HSEsol run on perovskite CuKF₃ [No. 140] finished: spin moment of copper = 0.80 μB; vs lab value: ordered moment 0.49 μB (for Cu, neutron diffraction)
vdW-DF-cx run on Re3B [Cmcm] (remark: from a calculation that gave no moduli) finished: c11 = 612 GPa, c12 = 281 GPa, c13 = 275 GPa, c33 = 587 GPa, c44 = -45.7 GPa, c66 = 242 GPa
B3LYP run on AlGdO₃ perovskite finished: static εr = 19.8; vs lab value: static permittivity 19.5 (orthorhombic, microwave frequencies)
revPBE+D3 run on szomolnokite (FeSO₄·H₂O) (remark: D3 may have made this false) finished: spin moment of iron = 3.35 μB
r2SCANh run on chalcopyrite AlAgTe₂ finished: formation energy = -0.49 eV/atom
HSE06, corrected for spin-orbit coupling run on AuYGe [No. 186] finished: formation energy = -0.94 eV/atom
PBE run on Ag₂KSbS₃ [No. 2] finished: a-axis length = 6.875 angstrom, length of lattice vector b = 9.555 angstrom, lattice parameter c = 11.084 angstrom, α = 91.45 deg, γ = 89.94 deg
r2SCANh run on pyrope garnet Al₂Mg₃Si₃O₁₂ (remark: without LO-TO splitting) finished: ω_max(Γ) = 1083 cm⁻¹
vdW-DF-cx run on FeBr₂ [No. 164] finished: spin moment of iron = 3.44 μB; vs lab value: ordered moment 4.4 μB (CdI2-type, for Fe)
HLE17 run on AgIO₃ [No. 29], at the r2SCAN+rVV10 geometry finished: theoretical minimum vertical gap between the valence and conduction bands = 3.23 eV; vs lab value: band gap 3.4 eV (approximate value)
r2SCAN with spin-orbit coupling run on BaV₂O₈Se [No. 62], using the r²SCAN-relaxed structure finished: theoretical E_gap = 2.13 eV; vs lab value: band gap 2.13 eV (powder, UV-vis diffuse reflectance)
BLYP run on VNaSi₂O₆ pyroxene finished: G_iso = 66.3 GPa, aggregate Young's modulus = 166 GPa, aggregate Poisson's ratio = 0.250, c11 = 194 GPa, c12 = 80.6 GPa, c13 = 48.3 GPa